Compound  Symmetry  System  Functional  Remark  Result  lab value
Pb2SnS2Se  Pm  Br atom occupying a S lattice site (site 4 of 4), sublattice concentration 1/8  r2SCAN+SOC  -  energy of substitution 0.15 eV  -
BaCaZnTe3  Cmcm  neutral Ba on the Ca site, periodic cell with 36 atoms  DFT-HSE06  -  theoretical largest spacing between adjacent energy levels near the Fermi level 2.054 eV; theoretical gap between the highest occupied and lowest unoccupied levels 2.054 eV  -
CaAuAl  P4/nmm  (100) surface, 15.0 Å film  DFT-r2SCAN  -  surface energy γ 1.01 J/m^2  -
In2VO5  Cmcm  -  MACE-MPA-0 (machine-learned potential)  -  mean atomic volume 13.6 Å³/atom  In2VO5 (Pnma): volume = 11.62 Å³/atom (diffraction)
CuAlSeS  P-4  -  DFT-r2SCAN  -  mean atomic volume 19.9 Å³/atom  -
Sr4Mg5La  P4/mmm  (101)-oriented surface, slab thickness = 12.0 Å  DFT-PBEsol  -  density of states within about 0.2 eV of the Fermi energy 1.056 states/eV per atom  -
PbCdSn2Te4  C2/m  (010)-oriented surface, slab thickness = 8.8 Å  DFT-HSE06  -  theoretical min. direct gap 0.903 eV  -
SrNbO3  I4/mcm  -  DFT-PBEsol  -  density of states within about 0.4 eV of the Fermi energy 0.273 states/eV per atom  -
orthorhombic BaSi2  Pnma  Na atom occupying a Si lattice site (site 2 of 3), sublattice concentration 1/16  GW (G0W0 from r2SCAN)  doubtful  theoretical largest spacing between adjacent energy levels near the Fermi level 0.360 eV  undoped BaSi2 (Pnma): band gap = 1.24 eV (diffuse reflectance)
ordered Hg0.2Zn0.8S0.8Se0.2  Cm  neutral Zn vacancy (site 4 of 4), 30-site supercell, all Δμ = 0 relative to the elemental phases  DFT-r2SCAN  -  E_form 4.32 eV  -
PdPtPTe3  C2/m  -  optB88-vdW  -  density of states within about 0.4 eV of the Fermi energy 0.410 states/eV per atom  -
ordered Mg0.4Cd0.6Se0.4Te0.6  Imm2  (010)-oriented surface, slab thickness = 4.5 Å  DFT-PBEsol  -  ionization potential 5.63 eV  -
GaAlAsSb  Pmm2  (010) surface, 6.3 Å film  DFT-HSE06  -  average nearest-neighbor distance ⟨dNN⟩ 2.533 Å; distance between the top and bottom atomic planes of the slab 4.842 Å; smallest interatomic separation 2.455 Å  -
SrPtGa3  C2/c  Li atom occupying a Ga lattice site (5-fold site), sublattice concentration 1/18  DFT-r2SCAN  -  density of states within about 0.4 eV of the Fermi energy 0.337 states/eV per atom  -
TaPt3Se6Te2  P3m1  -  DFT-r2SCAN  -  density of states within about 0.4 eV of the Fermi energy 0.341 states/eV per atom  -
RbMgBi  P4/nmm  neutral Bi vacancy, 24-site supercell, all Δμ = 0 relative to the elemental phases  BLYP  doubtful: it includes the strain energy of another functional's geometry  E_form 2.73 eV  -
ordered Fe2CoSi0.75Ge0.25  P-43m  -  MACE-MPA-0 (machine-learned potential)  -  vt (polycrystal) 3.484 km/s; elastic-constant Debye temperature TD 517.4 K  -
Ti5NbAl6  Immm  neutral O interstitial defect, 36-site supercell, all Δμ = 0 relative to the elemental phases  DFT-r2SCAN  -  E_form -3.60 eV  -
Ti2Mo5  R-3m  (0001) surface, 12.7 Å film  rMS-RPBEl  -  density of states within about 0.2 eV of the Fermi energy 0.897 states/eV per atom  -
MoRu3Al2  P4/mmm  (110) surface, 4.2 Å film  DFT-PBEsol  -  theoretical band gap 0.00 eV  -
TlAt  Fm-3m  (001)-oriented surface, slab thickness = 7.0 Å  HLE17  doubtful: the k-points may have missed a band edge, or a crossing of bands  theoretical min. direct gap 3.248 eV  -
Ta5Cu4Ge4  I4/m  (101) surface, 10.3 Å film  DFT-r2SCAN  -  surface energy γ 2.29 J/m^2  -
TaSn4Se10  P-3m1  As substituting for Se (site 2 of 5), 1 in 30  PET-MAD-S 1.6 (machine-learned potential)  doubtful: it includes the strain energy of another functional's geometry  energy of substitution 1.85 eV  -
PbCd2STe2  P3m1  -  r2SCAN+SOC  -  theoretical min. direct gap 1.377 eV  -
ordered In0.875Ga0.125Se  Cm  2D sheet, 2 ML  DFT (LDA)  -  average electron effective mass 0.14 mₑ  -
Pd2Cu3Ga8  Cmmm  (010)-oriented surface, slab thickness = 12.3 Å  r2SCAN+SOC  -  theoretical band gap 0.00 eV  -
Hf4Ti8BiSb3  Cm  -  DFT-PBEsol  -  formation energy -0.38 eV atom⁻¹  -
Cu3AgV4O12  Im-3  -  DFT-r2SCAN  -  mean atomic volume 9.5 Å³/atom  volume = 9.64 Å³/atom (300 K, diffraction)
YAlSi  P31m  neutral Y vacancy, periodic cell with 54 atoms  DFT-r2SCAN  -  density of states within about 0.4 eV of the Fermi energy 0.395 states/eV per atom  -
La3Si2CO9F3  Amm2  -  DFT-PBEsol  -  mean atomic volume 13.0 Å³/atom  -
Zr5Se3S  Cm  -  MACE-MPA-0 (machine-learned potential)  -  formation energy -1.19 eV atom⁻¹  -
BaPt4Ge12  Im-3  -  DFT-r2SCAN  -  density of states within about 0.4 eV of the Fermi energy 0.474 states/eV per atom  -